a (11-20)-oriented Sn2Si3C2Ge3 surface [R3m, rhombohedral] (film thickness 5.6 Å) was studied in DFT (LDA), where its mean distance to the nearest neighbour equals 2.125 Å, its distance between the film's outermost nuclei equals 4.914 Å and its shortest distance between two atoms equals 1.514 Å.
Within MACE-MPA-0 (machine-learned potential), FePdNi [Imm2, orthorhombic] is found to have a shear modulus (Hill average) of 67.96 GPa, a Young's modulus (Hill average) of 180.1 GPa, a Poisson's ratio (Hill average) of 0.325, a longitudinal speed of sound in a polycrystal of 5.288 km/s, a transverse speed of sound in a polycrystal of 2.691 km/s and an elastic Debye temperature of 381.5 K.
WMoGe2Si2 [C2/m, monoclinic] was studied in PET-OMat-S (machine-learned potential) (remark: without LO-TO splitting), where its top optical phonon equals 364 cm⁻¹.
Within DFT-r2SCAN, Hf2Pd [I4/mmm, tetragonal] is found to have a lattice constant a of 3.263 Å and a lattice constant c of 10.80 Å. Experiment gives it a = 3.251, c = 11.061 Å (C11b).
Within PBE+D3(BJ), a two-dimensional (2D) nanosheet of Sn2SSe3 [Pm, monoclinic] (1L nanosheet) (remark: doubtful) is found to have a mean electron mass of 0.33 electron masses.
Within WC, the (100) surface of PtAuSn8 [C222] (12.9 Å film) (remark: doubtful: the cells may differ in a second way, such as a distortion that only some of them made, so their differences needn't come from the stated change) is found to have a work function of 4.13 eV.
a (001)-oriented rock-salt lithium chloride surface [Fm-3m, cubic] (film thickness 7.7 Å) was studied in DFT-PBEsol, where its surface energy equals 0.18 J/m².
An antimony substitutional on germanium in WGeSi [C2/m, monoclinic] (1-in-12 replacement) was studied in DFT-r2SCAN, where its substitution energy equals 1.53 eV.
Within DFT-PBE, a (100)-oriented Mg3F2Br4 surface [I4/mmm, tetragonal] (film thickness 3.9 Å) is found to have a surface energy of 0.26 J/m².
Within PET-OMAD-S (machine-learned potential), Si4GeSn3 [P2, monoclinic] is found to have a bulk modulus of 62 GPa.
Within PBE+D3(BJ), a two-dimensional (2D) nanosheet of NbOSe [P63mc, hexagonal] (1L nanosheet) is found to have an energy of formation of -1.38 eV per atom.
Within MACE-MPA-0+D3(BJ) (machine-learned potential), Bi substituting for Te in Ga4TeSe2S [P3m1] (1 in 4) is found to have a substitution energy of 1.03 eV.
Within rev-vdW-DF2, neutral tantalum on the titanium site in TiTaAlC [P63mc, hexagonal] (32-atom supercell, elemental reference states) (remark: doubtful: it includes the strain energy of another functional's geometry) is found to have a defect formation energy of 0.40 eV.
zhangpeishanite (BaFCl) was studied in DFT-PBE, where its computed band gap equals 5.44 eV.
Within DFT-PBE, a (110)-oriented IrRhNiAl3 surface [P4mm, tetragonal] (film thickness 8.4 Å) is found to have a computed band gap of 0.00 eV.
Within DFT-PBE, Pt3Ge2 [Cmcm, orthorhombic] is found to have a computed band gap of 0.00 eV.
The (11-20) surface of BaHfN2 [R3m] (7.3 Å film) was studied in DFT-HSE06, where its electron affinity equals 2.09 eV.
A lead substitutional on gallium (site 2 of 2) in Ga3Al2N5 [I-4m2, tetragonal] (1-in-15 replacement) was studied in PW91 (remark: doubtful: it includes the strain energy of another functional's geometry), where its substitution energy equals 4.02 eV.
The (001) surface of IrCo4 [C2/m] (16.1 Å film) was studied in DFT-PBE, where its mean distance to the nearest neighbour equals 2.475 Å, its distance between the film's outermost nuclei equals 14.95 Å and its shortest distance between two atoms equals 2.448 Å.
RuNiGe2 [P21] was studied in DFT-PBE, where its energy of formation equals -0.22 eV per atom.
Within DFT (LDA), a (110)-oriented zinc-blende SnGe surface (6.5 Å film with H-terminated surfaces) is found to have an ionization potential of 4.45 eV.
Within AM05, fcc copper is found to have a density of states within about 0.4 eV of the Fermi level of 0.319 states/eV per atom.
Within DFT-PBEsol, a nitrogen substitutional on oxygen (4-fold site) in YNbO4 (yttrium niobate) [P2/c, monoclinic] (dopant: N, 6.25%) is found to have a computed widest gap near the Fermi level of 2.172 eV and a computed gap between filled and empty levels of 0.680 eV. Measurements on undoped YNbO4 (C2/c) find a band gap of 4.1 eV (powder, absorption edge and luminescence excitation).
Within HSE06@PBE, a (11-20)-oriented CuPt-ordered InAlP2 surface (film thickness 6.1 Å) is found to have a computed band gap of 1.30 eV. In experiments on Al0.5In0.5P (alloy, F-43m), the smallest direct gap is 2.61 eV (film, 6e+17 carriers per cm³, p-type cladding layer in laser structure, photoreflectance).